First-principles data

1. PtPd2MnO6 [#65]: vdW-DF2 mean atomic volume 12 Å^3/atom
2. L21 AlFeCo2, +0.75% uniaxial strain parallel to [111]: SevenNet-0 (machine-learned potential) mean atomic volume 12 Å^3/atom
3. CaTe [#194]: r²SCAN mean atomic volume 40 Å^3/atom; vs experiment: CaTe (Fm-3m): volume = 31.93 Å³/atom (diffraction)
4. Mg7S2Se3Te2 [R3m], +1% biaxial strain in the (0001) plane: MACE-MPA-0 (machine-learned potential) mean atomic volume 28 Å^3/atom